Calculated properties

Q: What does HSE06 give for chalcopyrite silver aluminum selenide?
A: The computed minimum direct energy gap is 2.326 eV.
As measured, AgAlSe2 (I-42d) has a band gap of 2.55 eV.

Q: What does PBEsol give for orthorhombic WIrCo2 [Cmcm]?
A: The E_form is -0.23 eV/atom.

Q: What does TASK give for Cu3N [Pm-3m] (-0.8% biaxial strain in the (110) plane)?
A: The computed band gap is 0.17 eV.
Experimentally, unstrained Cu3N (Pm-3m) has a band gap of 1.75 eV.

Q: What does HSEsol give for triclinic La4Ni3PtO10 [P-1] (ε_biax = -3% in the (001) plane)?
A: The magnetic moment per atom is 0.22 μB per atom.

Q: What does r2SCAN give for orthorhombic HfZr2Pt4Bi4 [Aem2]?
A: The atomic volume is 24.6 A^3/atom.

Task: estimate the PBEsol result for monoclinic Mg2HfZrN4 [P2/m].
Answer: isotropic aggregate V_S 4.414 km s⁻¹ and θ_D from elastic constants 649.0 K

Task: estimate the rVV10 result for triclinic C30H12S4 [P-1].
Answer: arithmetic mean of the Voigt and Reuss shear moduli 2.82 GPa, Hill-averaged Young's modulus 7.82 GPa and isotropic Poisson ratio (VRH) 0.387

Q: What does LDA (VWN) give for orthorhombic FeB (iron monoboride) [Pnma] (AFM, alternating (010) planes)?
A: The magnetic moment per atom is 0.00 μB per atom.
When FeB (FeB type, Pnma) is measured, the saturation moment per atom is 0.56 μB (bulk magnetic measurements).

Q: What does rev-vdW-DF2 give for tetragonal Ta5Te2 [I4/mmm]?
A: The atomic volume is 21.2 A^3/atom.

Q: What does r2SCAN give for triclinic Al5GaP5As [P1]?
A: The atomic volume is 20.9 A^3/atom.

Task: estimate the r2SCAN result for tetragonal Ag2CoNiAl4 [P4mm].
Answer: E_form -0.31 eV/atom

Task: estimate the N12 result for Fe3Pt2PdNi6 [Pmm2] (remark: doubtful: it includes the strain energy of another functional's geometry).
Answer: E_form -0.09 eV/atom

Q: What does HSE06 give for a sheet of Ge2S3Se (constrained to the Sn2S3Se lattice)?
A: The electron band mass is 0.35 mₑ.

Q: What does HSE06 give for Pb2Zn2STe3 [R3m]?
A: The computed band gap is 1.04 eV.

Task: estimate the r2SCAN result for monoclinic AuTlI4 [C2/m] (under 2 GPa).
Answer: median optical transition energy 1.904 eV

Task: estimate the r2SCAN result for A15 Nb3Si [Pm-3n] (+2.4% biaxial strain in the (111) plane, other dimensions held).
Answer: R at 589 nm 58.16 %, refractive index n (λ = 589 nm) 3.818, Im(ñ) at 589 nm 3.645, refractive index n (λ = 193 nm) 1.951 and Im(ñ) at 193 nm 2.495

Task: estimate the SevenNet-0 (machine-learned potential) result for Mn2CoPd9 [I4/mmm] (I4/mmm order with 67% unlike pairs).
Answer: bulk modulus 118 GPa

Task: estimate the vdW-DF-cx result for tetragonal CoPtAg2Al4 [P4mm].
Answer: magnetic moment per atom 0.06 μB per atom

Task: estimate the HSE06 result for orthorhombic Zr3SiAs [Cmcm].
Answer: computed band gap 0.00 eV

Task: estimate the PBEsol result for monoclinic tungsten trioxide [P21/c] (shear strain of +4.5% between the [010] and [001] directions).
Answer: m_h* (harmonic average over directions) 1.763 mₑ, elastic strain energy 4.605 meV atom⁻¹ and τ_shear 2.467 GPa

Q: What does LAK give for hexagonal ZrRuSi [P-62m]?
A: The refractive index n (λ = 193 nm) is 1.720 and the Im(ñ) at 193 nm is 1.831.

Q: What does r2SCAN give for tetragonal RhNi4 [I4/mmm] (ε_biax = +1% in the (001) plane)?
A: The atomic volume is 11.4 A^3/atom.

Task: estimate the r2SCAN result for rhombohedral InGa6Sb3As4 [R3m].
Answer: E_form -0.29 eV/atom

Task: estimate the PBEsol result for monoclinic Mn2SiGe [P21] (ε_biax = -1.6% in the (001) plane).
Answer: electronic density of states near the Fermi level (within about 0.2 eV) 0.684 states/eV per atom, near-E_F spin polarization -41.17 %, largest local magnetic moment (spin contribution) 1.044 Bohr magnetons, elastic strain energy 8.691 meV atom⁻¹ and average in-plane normal stress (+ tensile, − compressive) -7.335 GPa

Task: estimate the PBEsol result for Lu3NbO7 [Cmcm].
Answer: isotropic aggregate V_S 3.163 km s⁻¹ and θ_D from elastic constants 453.4 K

Task: estimate the LDA+U result for CaMnO3 [Cmcm].
Answer: electron band mass 1.32 mₑ

Task: estimate the r2SCAN result for trigonal CsTlZn2Sb2 [P-3m1].
Answer: E_form -0.29 eV/atom

Q: What does HSE06 give for β′-TaRu (under 4 GPa)?
A: The electronic density of states near the Fermi level (within about 0.2 eV) is 0.643 states/eV per atom and the Fermi velocity averaged over the Fermi surface is 7.837 10⁵ m/s.

Task: estimate the HSE06 result for Mg2Mn2S3Te [Cm] (spins 120° spiral).
Answer: magnetic moment per atom 0.00 μB per atom

Q: What does mBJ give for Cs2ReF6 [P-3m1]?
A: The magnetic moment per atom is 0.33 μB per atom.

Q: What does PET-OMat-S (machine-learned potential) give for Na9NTe3 [Pm-3m]?
A: The bulk modulus is 23 GPa.

Q: What does PET-OMat-S (machine-learned potential) give for cubic MgFeIr2 [Fm-3m]?
A: The arithmetic mean of the Voigt and Reuss shear moduli is 95.82 GPa, the Hill-averaged Young's modulus is 248.5 GPa, the stiffness matrix element C11 is 294.8 GPa, the stiffness matrix element C12 is 158.0 GPa, the stiffness matrix element C44 is 120.1 GPa and the isotropic Poisson ratio (VRH) is 0.297.